Calculations on Hg2BeSeTe2 (Imm2) (under an applied pressure of 3 GPa) with HSE06 hybrid DFT yield a volume of 27 Å³/atom.
Calculations on rock-salt GeS (Fm-3m) with r2SCAN+rVV10 yield a volume of 19 Å³/atom. In the lab, GeS (Pnma) shows a volume of 20.48 Å³/atom (diffraction).
With r2SCAN meta-GGA, we obtain for ordered Cs0.5Na0.5Br (R-3m) (under an applied pressure of 3 GPa) a volume of 31 Å³/atom.
Calculations on NbOsSb (niobium osmium antimonide) (F-43m) with TPSSh yield a volume of 20 Å³/atom.
Calculations on Sc4CB (P2/m) with HISS yield a volume of 19 Å³/atom.
With r2SCAN+rVV10, we obtain for ZnTl2Se4 (zinc thallium selenide) (I-42m) a volume of 28 Å³/atom.
With r2SCAN+SOC, we obtain for Ag2ZnGeTe4 (I-42m) a volume of 31 Å³/atom.
With SevenNet-0 (machine-learned potential), we obtain for ordered Ga0.25In0.5Al0.25N (Cmmm) a volume of 12 Å³/atom.
With HSE06 hybrid DFT, we obtain for the Fe-Co-Ni compound FeCo4Ni (P3m1) a volume of 12 Å³/atom.
Calculations on CsTlGeCl5Br (Imm2) with HSE06 hybrid DFT yield a volume of 31 Å³/atom.
Calculations on the Ti-W-Pt-Cu compound TiWPtCu (Pmmm) with r2SCAN+rVV10 yield a volume of 14 Å³/atom.
With DFT-LDA, we obtain for ordered Mg0.75Zn0.25O (Pm-3m) a volume of 9 Å³/atom.
With r2SCAN+D3(BJ), we obtain for Te2Se (R3m) ((0001) in-plane biaxial strain of +1.2%) a volume of 31 Å³/atom.
Calculations on tetradymite (Bi2Te2S) with r2SCAN+rVV10 yield a volume of 32 Å³/atom. Experimentally, it has a volume of 32.29 Å³/atom (diffraction).
Calculations on ordered Ga1.5Al0.5Se0.5Te0.5S2 (Cm) with r2SCAN meta-GGA yield a volume of 24 Å³/atom.
With SevenNet-l3i5+D3(BJ) (machine-learned potential), we obtain for tantalum pentoxide (Pmmn) ((001) in-plane biaxial strain of +3%) a volume of 15 Å³/atom. As measured, unstrained Ta2O5 (Pmmm) has a volume of 12.73 Å³/atom (diffraction).
Calculations on ordered Sr1.5Ca0.5Si0.5Ge0.5O4 (C2) with r2SCAN meta-GGA yield a volume of 15 Å³/atom.
Calculations on HfTiWN3 (hafnium titanium tungsten nitride) (I4mm) with SG4 yield a volume of 10 Å³/atom.
With GGA-PBEsol, we obtain for ordered Mg0.75Hg0.25S (Cmmm) a volume of 18 Å³/atom.
Calculations on Ti4Cd (Fmmm) with r2SCAN+SOC yield a volume of 18 Å³/atom.
With HSE06 hybrid DFT, we obtain for paramontroseite vanadium dioxide ((010) in-plane biaxial strain of +2.4%) a volume of 11 Å³/atom. As measured, unstrained VO2 (Pnma) has a volume of 11.21 Å³/atom (diffraction).
With GGA-PBEsol, we obtain for aluminum vanadate (P2/c) a volume of 9 Å³/atom.
With rVV10, we obtain for BiSb3STe5 (Pm) a volume of 33 Å³/atom.
Calculations on A15 V3Pt (Pm-3n) (+0.8% biaxial strain in the (001) plane) with MS-PBEl yield a volume of 14 Å³/atom. Experiment gives unstrained V3Pt (Pm-3n) a volume of 13.95 Å³/atom (diffraction).
With r2SCAN+rVV10, we obtain for copper iron selenide (P-4m2) (remark: not the ground state) a volume of 21 Å³/atom. When CuFeSe2 (P-42c) is measured, the volume is 21.12 Å³/atom (diffraction).
Calculations on Ti3SnC (titanium tin carbide) (Pm-3m) with GGA-PBEsol yield a volume of 15 Å³/atom.
Calculations on HfNi2Si2 (I4/mmm) with r2SCAN meta-GGA yield a volume of 13 Å³/atom.
With PET-OMAD-S (machine-learned potential), we obtain for the Ti-Nb-Ni-Zn compound TiNbNi2Zn2 (P-3m1) (under an applied pressure of 5 GPa) a volume of 13 Å³/atom.
Calculations on ZnCdSn3O8 (zinc cadmium tin oxide) (Cm) (+1% [010] uniaxial strain) with GGA-PBEsol yield a volume of 13 Å³/atom.
With EAM (force field), we obtain for TaMoW8 (P-1) a volume of 16 Å³/atom.
With vdW-DF2, we obtain for Sr2LaNbO6 (strontium lanthanum niobium oxide) (Fm-3m) a volume of 17 Å³/atom.
With DFT-LDA, we obtain for strontium tungstate (P2/c) a volume of 13 Å³/atom.